DFT results

In the lab, NbB2 (P6/mmm) shows a band gap of 0 eV (AlB2 type, a metal, no gap). Calculations on AlB2-type NbB2 (P6/mmm) with rSCAN yield a calculated E_g of 0.00 eV.

With DFT (PBEsol), we obtain for V6Ga2C (I4/mmm) a calculated E_g of 0.00 eV.

Experiment gives InP (P63mc) a band gap of 1.42 eV (nanostructure, 300 K, photoluminescence). Calculations on wurtzite InP (P63mc) (+0.75% shear strain between [0001] and [1-100]) with OFR2 yield a calculated E_g of 0.81 eV.

Calculations on PdGaBr6 (P-1) with DFT (PBEsol) yield a calculated E_g of 0.00 eV.

Calculations on triclinic C6H14AgN4O12 (P-1) (+2% biaxial strain parallel to (001), zero out-of-plane strain) with rVV10 yield a calculated E_g of 0.00 eV.

Calculations on cubic La1 Li5 (F-43m) with optB86b-vdW yield a calculated E_g of 0.00 eV.

With DFT (PBEsol), we obtain for monoclinic Al3 Li7 (C2/m) a calculated E_g of 0.00 eV.

Calculations on tetragonal C2 Cr1 N3 Ti4 (I4mm) with HSEsol (remark: not the ground state) yield a calculated E_g of 0.00 eV.